When chalcopyrite silver indium telluride is calculated with PET-MAD-S 1.6+D3(BJ) (machine-learned potential), the second-order elastic constant C44 is 15.16 GPa, the VRH Poisson's ratio is 0.389, the polycrystalline longitudinal sound velocity is 3.081 km s⁻¹, the polycrystalline transverse sound velocity is 1.311 km s⁻¹ and the Debye temperature from elastic wave velocities is 137.0 K. In the lab, AgInTe2 (I-42d) shows a longitudinal speed of sound of 3.125 km/s (polycrystal, 295 K, ultrasonic pulse-echo), a transverse speed of sound of 1.516 km/s (diamond-like, ceramic, ultrasonic resonance interference) and a Debye temperature of 156 K (chalcopyrite, calorimetric, 0 K value, low-temperature specific heat).
When chalcopyrite ZnGeSb2 [I-42d] is calculated with LDA, the second-order elastic constant C44 is 38.94 GPa, the highest phonon frequency at q = 0 for the cell used in the calculation is 233.9 cm^-1, the VRH Poisson's ratio is 0.283, the polycrystalline longitudinal sound velocity is 4.200 km s⁻¹, the polycrystalline transverse sound velocity is 2.311 km s⁻¹ and the Debye temperature from elastic wave velocities is 253.9 K.